{"compound": "BrCl2Na3", "space_group": "P-6m2", "system": "-3% biaxial strain in the (0001) plane", "method": "HSE06+D3(BJ)", "calculated band gap Eg [eV]": 5.15}
{"compound": "ordered MoSe0.5Te1.5", "space_group": "P3m1", "system": "-1% uniaxial strain along [11-20]", "method": "PET-MAD-S 1.6+D3(BJ) (machine-learned potential)", "softest optical mode frequency at q = 0 (negative if unstable) [cm⁻¹]": 25.65}
{"compound": "zinc-blende CdTe", "space_group": "F-43m", "system": "+1.5% shear strain between [110] and [001]", "method": "PBEsol", "remark": "without LO-TO splitting", "ω_max(Γ) [cm⁻¹]": 142, "measured": "unstrained CdTe (F-43m): highest zone-centre phonon 141 cm⁻¹ (Raman scattering)"}
{"compound": "wurtzite ZnS", "space_group": "P63mc", "method": "PW91", "softest optical mode frequency at q = 0 (negative if unstable) [cm⁻¹]": 67.79}
{"compound": "cadmium mercury zinc selenide Cd5HgZn2Se8", "space_group": "P3m1", "system": "+2% uniaxial strain along [0001]", "method": "PBE", "remark": "doubtful: the gap is so narrow that the bands may be crossed or inverted", "calculated direct band gap [eV]": 0.090}
{"compound": "tin sulfide SnS2", "space_group": "Fd-3m", "system": "+1% biaxial strain in the (001) plane, other dimensions held", "method": "PBE", "softest optical mode frequency at q = 0 (negative if unstable) [cm⁻¹]": 59.99}
{"compound": "barium lanthanum hafnium oxide BaLa2HfO6", "space_group": "P4/mmm", "method": "PBEsol", "density [g/cm^3]": 6.830, "mean nearest-neighbour distance [Å]": 2.367, "a-axis length [Å]": 4.022, "length of lattice vector c [Å]": 10.37, "La-site bond length averaged over the 6 nearest neighbours [Å]": 2.335}
{"compound": "rubidium silver antimonide Rb2AgSb", "space_group": "Cmcm", "method": "PBEsol", "remark": "doubtful", "direction-averaged hole mass mh (harmonic mean) [m0]": 2.243}
{"compound": "Co3Au2Ag3Sn4 intermetallic", "space_group": "P2/m", "method": "PBE", "net magnetic moment μ [μB per atom]": 0.21}
{"compound": "rock-salt NSc", "space_group": "Fm-3m", "method": "PBEsol", "bulk modulus K [GPa]": 214, "measured": "bulk modulus 221 GPa (powder, synchrotron XRD in a diamond anvil cell to 53.9 GPa)"}
{"compound": "PtPd2Ni3Si3", "space_group": "Amm2", "method": "PBE", "a-axis length [Å]": 3.508, "lattice constant b [Å]": 10.63, "length of lattice vector c [Å]": 6.188, "density [g/cm^3]": 9.617, "mean nearest-neighbour distance [Å]": 2.374, "shortest Pd–X distance (X in the first shell) [Å]": 2.454}
{"compound": "barium zirconium vanadium sulfide Ba2ZrVS6", "space_group": "P-3m1", "system": "-0.75% biaxial strain in the (11-20) plane", "method": "PBE", "net magnetic moment μ [μB per atom]": 0.05}